According to DFT-PBE, O4 Si1 Ti1 (R-3m) (at a pressure of 4 GPa) has an orientationally averaged effective hole mass (harmonic average) of 1.129 m₀.
According to PBE+D3(BJ), SnPtS4 (tin platinum sulfide) (P2/m) has a cell volume per atom of 20.0 A^3/atom.
According to DFT (LDA), InAlO3 (indium aluminum oxide) (Pm-3m) has an average DOS within approximately ±0.2 eV of the Fermi level of 0.248 states/eV per atom.
At the DFT-PBE level, ordered Ta0.5Nb0.5C (P3m1) (fixed TaNbN2 cell) shows an average DOS within approximately ±0.2 eV of the Fermi level of 0.676 states/eV per atom.
At the DFT-PBEsol level, NbTi (Pm-3m) (on the lattice of NbRu) shows a mean nearest-neighbor separation of 2.717 Å and an average Ti-site bond length (8 nearest neighbors) of 2.717 Å.
At the PBE+D3(BJ) level, Al1 B3 N4 (Pmm2) (at a pressure of 8 GPa) shows a computed energy band gap of 1.95 eV.
According to DFT-PBEsol, ordered In0.5Ga0.5AlO3 (P-3m1) has an orientationally averaged effective hole mass (harmonic average) of 1.477 m₀, an isotropic shear modulus μ (Hill approximation) of 92.49 GPa, an E_Hill of 239.9 GPa, an elastic stiffness coefficient c11 of 310.1 GPa and an elastic stiffness coefficient c12 of 168.1 GPa.
At the DFT-PBEsol level, LaYGa2O6 (P4/mmm) shows an enthalpy of formation of -2.63 eV per atom.
According to rigid-ion Morse (force field), Ba2TiZrO6 (P4/mmm) (+2% uniaxial strain along [100], other dimensions held) has an E(ε) − E(0) of 5.071 meV/atom and a uniaxial stress σ (positive in tension) of 5.795 GPa.
At the rev-vdW-DF2+U level, Br2 Cu1 O2 Sr2 (I4/mmm) (+2.25% axial strain in the [001] direction) shows a computed energy band gap of 0.00 eV.
According to DFT (LDA), beta-Sb2Te3 (at a pressure of 1 GPa) has a cell volume per atom of 30.2 A^3/atom. In the lab, Sb2Te3 (R-3m) at ambient pressure shows a volume of 31.24 Å³/atom (diffraction).
At the DFT-PBEsol level, Ba2 Cl1 Cu1 O2 (R-3m) shows a lowest zone-center optical phonon frequency (negative if imaginary) of 44.98 cm⁻¹, a mean clamped-ion dielectric constant of 3.789, a directionally averaged long-wavelength refractive index of 1.947 and a signed birefringence (nε − nω) of -0.091.
According to WC, PdNiSi2 (palladium nickel silicide) (P2_1/m) ((001)-plane biaxial strain: -1.5%) has a cell volume per atom of 13.2 A^3/atom.
According to DFT-PBEsol, BaAl2ZrO6 (R32) has a computed energy band gap of 3.09 eV.
At the PET-OMat-S (machine-learned potential) level, intermetallic NiAl2 (I4/mmm) shows an elastic stiffness coefficient c11 of 112.7 GPa, an elastic stiffness coefficient c12 of 132.7 GPa, an elastic stiffness coefficient c13 of 117.7 GPa, an elastic stiffness coefficient c33 of 170.8 GPa and an elastic stiffness coefficient c44 of 96.80 GPa.
According to DFT-PBE, HfVS4 (hafnium vanadium sulfide) (R-3m) has a magnetic moment per atom of 0.29 μB/atom.
According to DFT-PBEsol, 4H-GeC (P63mc) (+2% biaxial strain in the (0001) plane, other dimensions held) has a conduction-band effective mass of 0.37 m₀.
At the DFT-PBE level, ordered Ge0.5Sn0.5O2 (P2_1) shows a cell volume per atom of 19.7 A^3/atom.
At the DFT (r2SCAN) level, Y3TaO7 (yttrium tantalum oxide) (Cmcm) shows a computed energy band gap of 3.97 eV.
According to DFT-PBEsol, LiPd2Sn (Fm-3m) has an average DOS within approximately ±0.2 eV of the Fermi level of 0.398 states/eV per atom, a mean Fermi speed of 8.635 10⁵ m/s, an isotropic shear modulus μ (Hill approximation) of 25.16 GPa, an E_Hill of 70.75 GPa, an elastic stiffness coefficient c11 of 131.2 GPa and an elastic stiffness coefficient c12 of 122.3 GPa.
According to HSE06@PBE, N1 Na1 O3 (R3m) (fixed AgNO3 cell) has a computed minimum direct energy gap of 4.719 eV.
At the DFT-PBE level, ordered Mg0.75Cd0.125Zn0.125O (P4/mmm) (-2% axial strain in the [001] direction) shows an orientationally averaged effective hole mass (harmonic average) of 0.668 m₀.
At the DFT (LDA) level, Hf2NbCr2N5 (R3m) (-3% biaxial strain in the (0001) plane, other dimensions held) shows a mean nearest-neighbor separation of 2.072 Å, a shortest bond length from Hf to its first coordination sphere of 2.147 Å and a longest Hf bond length in the first coordination shell of 2.179 Å.
At the SevenNet-0 (machine-learned potential) level, La2 O6 Pd1 Si1 (P4/mmm) (remark: without LO-TO splitting) shows a highest-frequency Γ mode without LO–TO splitting of 919 cm⁻¹.